[PBEsol] Ni4Sn3Sb (C2/m): atomic volume = 16.7 Å^3/atom
[PET-OMat-S (machine-learned potential)] PbWO4 (P213): atomic volume = 18.6 Å^3/atom [measured: PbWO4 (I41/a): volume 14.87 Å³/atom (1 K, diffraction)]
[PBEsol] cubic GaV4S8, under biaxial strain of -1.5% in the (001) plane: atomic volume = 16.2 Å^3/atom [measured: unstrained GaV4S8 (F-43m): volume 17.34 Å³/atom (diffraction)]
[r2SCAN+rVV10] Ni5Fe4 (I4/mmm): atomic volume = 11.1 Å^3/atom
[PBEsol] Cu2ZnO4 (I41/a): atomic volume = 9.6 Å^3/atom
[r2SCAN+D3(BJ)] PtNb3S8 (P-3m1): atomic volume = 19.3 Å^3/atom
[SevenNet-l3i5+D3(BJ) (machine-learned potential)] C16H22Br6F2P2Sn (P-1): atomic volume = 13.0 Å^3/atom
[HSE06] In3FeZr2 (P63/mmc) (remark: not the ground state; doubtful): atomic volume = 20.6 Å^3/atom
[HSE06+D3] lanthanum bromide (LaBr3) (R-3): atomic volume = 41.8 Å^3/atom [measured: LaBr3 (P63/m): volume 30.98 Å³/atom (diffraction)]
[PBEsol] W2NbTa3C3 (P3m1), P3m1-type order, 12% pairs of dissimilar atoms: atomic volume = 13.2 Å^3/atom
[PBEsol] Al5Ni4Co (P3m1): atomic volume = 12.5 Å^3/atom
[HSE06] CaSrSi4O10 (P1): atomic volume = 10.4 Å^3/atom
[rigid-ion Morse (force field)] ordered Mg0.5Zn0.5O (Cm), under biaxial strain of -1.6% in the (001) plane: atomic volume = 11.7 Å^3/atom
[PET-MAD-S 1.6 (machine-learned potential)] HfVCN (R3m), -1.5% uniaxial deformation along [1-100]: atomic volume = 10.3 Å^3/atom
[r2SCAN+SOC] Mg2NbZr3C2 (P-6m2): atomic volume = 18.3 Å^3/atom
[GFN1-xTB (tight binding)] hexagonal boron nitride: atomic volume = 9.2 Å^3/atom [measured: volume 9.04 Å³/atom (diffraction)]
[PET-MAD-S 1.6 (machine-learned potential)] Nb2MoAl (P4/mmm): atomic volume = 16.8 Å^3/atom
[HSE06] PdPtCo2Si2 (P-4m2): atomic volume = 13.4 Å^3/atom
[N12] Y3Co (Cmcm): atomic volume = 25.3 Å^3/atom
[PET-OMat-S (machine-learned potential)] TaY3O7 (Cmcm), under biaxial strain of -1% in the (010) plane: atomic volume = 13.2 Å^3/atom [measured: unstrained TaY3O7 (C2221): volume 13.17 Å³/atom (diffraction)]
[HSE06] Pt2La8Se2TeS3 (C2/m), under biaxial strain of -2.25% in the (100) plane: atomic volume = 26.9 Å^3/atom
[r²SCAN] ordered Ta0.5Nb0.5Ir3 (P-6m2), under biaxial strain of +3% in the (0001) plane: atomic volume = 15.5 Å^3/atom
[MACE-MPA-0 (machine-learned potential)] BiAg3O4 (Fmm2): atomic volume = 17.9 Å^3/atom
[PBEsol] FeMn5Pd6 (C2/m) (remark: not the ground state): atomic volume = 14.2 Å^3/atom